Simulation summary

ordered InP0.5As0.5 in P-4m2, +2% biaxial strain parallel to (110) by PET-OMAD-S (machine-learned potential) => energy relative to the unstrained cell 4.831 meV/atom, mean in-plane stress, positive in tension 1.441 GPa
ordered WGe0.5Si0.5 in P-6m2 by DFT-PBEsol => elastic Debye temperature 403.7 K
breithauptite (NiSb) in P63/mmc by DFT-PBE => volume 18 Å³/atom; vs lab value: volume = 17.22 Å³/atom (diffraction)
indium gallium aluminum phosphide In4GaAlP6 in P3m1 by DFT (LDA) => mean electron mass 0.11 m_e
Hf5SiN8 in I-4 by mBJ => mean electron mass 1.08 m_e
Ti3Co3Si2Ge in P-6, -1% biaxial strain in the (0001) plane by DFT-PBE => density of states within about 0.2 eV of the Fermi level 0.730 states/eV per atom, energy relative to the unstrained cell 2.177 meV/atom, mean in-plane stress, positive in tension -2.849 GPa
paraelectric CsH2PO4, -0.75% biaxial strain parallel to (001) by revPBE+D3(BJ) (remark: doubtful) => hole mass (harmonic mean over directions) 5.958 m_e
cubic double perovskite Sr2NiMoO6 by DFT-PBEsol => largest spin moment on one atom 1.573 μB; vs lab value: Sr2NiMoO6 (I4/m): ordered moment = 1.88 μB (for Ni, at 20 K, by neutron diffraction, on a powder)
BaSrNbTiO6 in Pmmm by LAK => density of states within about 0.2 eV of the Fermi level 0.231 states/eV per atom
YPbAsI2 in P-6m2 by rVV10 => volume 45 Å³/atom
Pt-In-Pb compound Pt5InPb in P4/mmm by DFT-PBE => density 16.55 g/cm³, mean distance to the nearest neighbour 2.840 Å, lattice constant a 4.022 Å, lattice constant c 8.048 Å, mean distance from the Pb site to its 8 nearest neighbours 2.839 Å
Ti2TaNi2PdGe3 in Amm2, -1.5% biaxial strain parallel to (001) by vdW-DF => volume 15 Å³/atom
hcp Ru in P63/mmc by DFT-PBE => lowest optical phonon at the zone centre (negative if imaginary) 188.1 cm⁻¹
LaAgOTe in P3m1 by MACE-MPA-0 (machine-learned potential) => volume 26 Å³/atom
nitratine (NaNO3), -1.5% biaxial strain parallel to (11-20) by DFT-PBE (remark: doubtful: the differences between the cells may be largely numerical noise or rounding) => mean electron mass 2.47 m_e
CaTiO3 in P4mm by DFT-PBE => volume 13 Å³/atom; vs lab value: CaTiO3 (Pnma): volume = 11.18 Å³/atom (298 K, diffraction)
ordered Cd0.2Zn0.8Se in I-4m2, -3% strain along [001], no Poisson relaxation by DFT-PBE => energy relative to the unstrained cell 5.814 meV/atom, uniaxial stress, positive in tension -2.360 GPa
Sr6FeNi3O12 in R32 by PBE+U => energy of formation -2.3 eV/atom
calcium zinc phosphide CaZn2P2 in P-3m1 by DFT-r2SCAN => calculated band gap 1.1 eV
InGa2NAs2 in P3m1 by DFT-PBE => density 5.426 g/cm³, mean distance to the nearest neighbour 2.287 Å, lattice constant a 3.891 Å, lattice constant c 9.760 Å, mean distance from the N site to its 4 nearest neighbours 2.214 Å
DyNbS4 in I-4m2 by MACE-MPA-0 (machine-learned potential) => volume 26 Å³/atom
V2WMoS8 in P-6m2, +1.5% biaxial strain in the (0001) plane by DFT (LDA) => net moment 0.0 μB/atom
ilmenite-type MnGeO3 by AM05 => mean electron mass 0.32 m_e
hafnium niobium carbide HfNbC2 in Pmmn by DFT-PBE => density of states within about 0.4 eV of the Fermi level 0.300 states/eV per atom